* chalcopyrite CuGaTe$_2$ (space group I-42d, tetragonal): optB88-vdW B$_0$ 48 GPa [experimental value: bulk modulus = 44 GPa (chalcopyrite)]
* EuGe2-type SrGe$_2$: PBE V/N 26.0 Å³/atom [experimental value: volume = 25.11 Å³/atom (diffraction)]
* LaCuOTe (space group P4/nmm, tetragonal): PBEsol theoretical bandgap 1.06 eV [experimental value: band gap = 2.3 eV (ZrCuSiAs type)]
* CsGdCdSe$_3$ (space group Cmcm, orthorhombic): r2SCAN0 theoretical bandgap 4.09 eV [experimental value: band gap = 2.6 eV (single crystal, (010) face)]